DFT results

With MS2, we obtain for strontium gallium sulfide (SrGa$_2$S$_4$) (Fddd) a computed E$_g$ of 3.31 eV. In the lab, it shows a band gap of 4.4 eV (orthorhombic). With BLYP, we obtain for ScAg$_2$ (I4/mmm) a mean atomic volume of 20.1 Å³/atom. With SCAN, we obtain for β-lead(IV) oxide an a-axis lattice constant of 4.989 Å and a unit-cell edge length c of 3.407 Å. Measurements on PbO2 (P42/mnm) find a = 4.96, c = 3.39 Å (C4 (rutile) type). With r²SCANh, we obtain for kesterite copper zinc tin sulfide (structure relaxed at the r²SCAN level) a computed E$_g$ (direct) of 1.13 eV. With r²SCAN0, we obtain for cubic potassium tantalum oxide an a-axis lattice constant of 3.968 Å. When it is measured, a = 3.989 Å (single crystal). With revPBE, we obtain for huntite-type gadolinium ferroborate an a-axis lattice constant of 9.693 Å and a unit-cell edge length c of 7.782 Å. As measured, GdFe3(BO3)4 (R32) has a = 9.52, c = 7.544 Å (297 K, diffraction). With r²SCAN0, we obtain for geikielite (magnesium metatitanate) (remark: the highest of several in any direction) a LO(Γ) frequency of 854 cm⁻¹. With MS2, we obtain for cerium tetraboride (CeB$_4$) (P4/mbm) (remark: in its own antiferromagnetic order) a magnetization M of 0.00 μ_B/atom. With G₀W₀@r²SCAN, we obtain for Sr2CdGe2OS6 (P-421m) (on the r2SCAN structure) a computed E$_g$ of 4.33 eV. Measurements on it find a band gap of 3.13 eV (tetragonal). With revPBE, we obtain for α-tungsten(VI) chloride (remark: it relaxed far from the starting structure) an a-axis lattice constant of 8.126 Å and a unit-cell edge length c of 20.447 Å. As measured, WCl6 (R-3) has a = 6.1, c = 16.71 Å (α). Calculations on hcp magnesium metal (P6$_3$/mmc) with SCAN (remark: the same as without the splitting, since it has no polar mode) yield a top Γ-point phonon frequency ν$_{max}$ with the long-range dipole-dipole (LO-TO) correction of 241 cm⁻¹. With LAK, we obtain for YNiGe$_3$ (Cmmm) a formation energy of -0.47 eV atom⁻¹.